Simulation summary

[r2SCAN] alpha-PbF₂ (space group Pnma): volume per atom = 16 Å³ per atom [measured: volume = 15.91 Å³/atom (diffraction)]
[r2SCAN] K₆O₂(O₂) (space group C2/m): E_f = -1.2 eV atom⁻¹
[r2SCAN+U] SrCo₂O₃ (space group Cmc2₁): computed energy band gap = 1.7 eV
[PBEsol] Bi₂S₃ (space group Pnma): D_calc = 7.34 g/cm^3 [measured: density = 6.8081 g/cm³ (bismuthinite, stibnite type, 299 K, X-ray diffraction)]
[HSE06] SrSn₂As₂ (space group P3̄m1): E_f = -0.5 eV atom⁻¹
[r2SCAN+rVV10] BaPtF₆ (space group R3̄): D_calc = 6.72 g/cm^3, energy above the convex hull of competing phases = -216 meV/atom, cohesive energy Ec = 4.42 eV atom⁻¹
[r2SCAN+U] Rb₄ScCr₂F₁₂ (space group Cm): volume per atom = 16 Å³ per atom
[r2SCAN] InSbSe₃ (space group Pnma): high-frequency dielectric constant ε∞ (r2SCAN) = 10.65